First-principles data

* monoclinic Ca5(BO3)3F in Cm: BLYP calculated smallest direct band-gap energy Eg,dir 4.24 eV
* wurtzite CdS in P63mc: HSE06 calculated smallest direct band-gap energy Eg,dir 2.18 eV; vs experiment: band gap 2.4 eV (295 K)
* cubic Laves phase ScAl2: PBEsol E_form -0.5 eV/atom; vs experiment: formation enthalpy -141.6 kJ/mol (reaction calorimetry)
* PbFCl-type barium fluorochloride: BLYP elastic stiffness coefficient c33 51.9 GPa, elastic stiffness coefficient c44 16.7 GPa, elastic stiffness coefficient c66 18.2 GPa; vs experiment: C33 65.6 GPa (sound velocities), C44 20.4 GPa (sound velocities), C66 23.8 GPa (sound velocities)
* α-bismuth triborate in C2: PET-MAD, Reuss's bound at 300 K, on a structure that the potential relaxed and DFT didn't incompressibility 35 GPa; vs experiment: bulk modulus 38 GPa (high-pressure powder XRD)
* plattnerite (lead dioxide): HSE06 cell length a 4.977 Å, unit-cell parameter c 3.359 Å; vs experiment: a = 4.93, c = 3.37 Å (rutile)
* ilmenite-type nickel titanate: PBE+U Ni spin magnetic moment ms 1.71 Bohr magnetons; vs experiment: ordered moment 2.25 μB (powder, for Ni, neutron diffraction)
* rock-salt lithium chloride: PBEsol incompressibility 35 GPa; vs experiment: bulk modulus 31.53 GPa (rock salt, single crystal, from stiffness constants)
* tetragonal NbIr in P4/mmm: MS2 elastic stiffness coefficient c33 482 GPa, elastic stiffness coefficient c44 145 GPa, elastic stiffness coefficient c66 52.0 GPa
* orthorhombic cobalt monoboride in Pnma: optB88-vdW Co spin magnetic moment ms 0.00 Bohr magnetons
* Td-tungsten ditelluride: BEEF-vdW (remark: the same as without the splitting, since it is a metal in BEEF-vdW) highest zone-centre mode frequency (LO/TO splitting included) 230 cm^-1
* Li2In2SiSe6 in Cc: B3LYP cell length a 13.018 Å, b-axis lattice constant 7.629 Å, unit-cell parameter c 12.974 Å, β angle 109.59 deg; vs experiment: a = 12.621, b = 7.379, c = 12.58 Å (single crystal, 296 K, single-crystal diffraction, on the paper's own axes)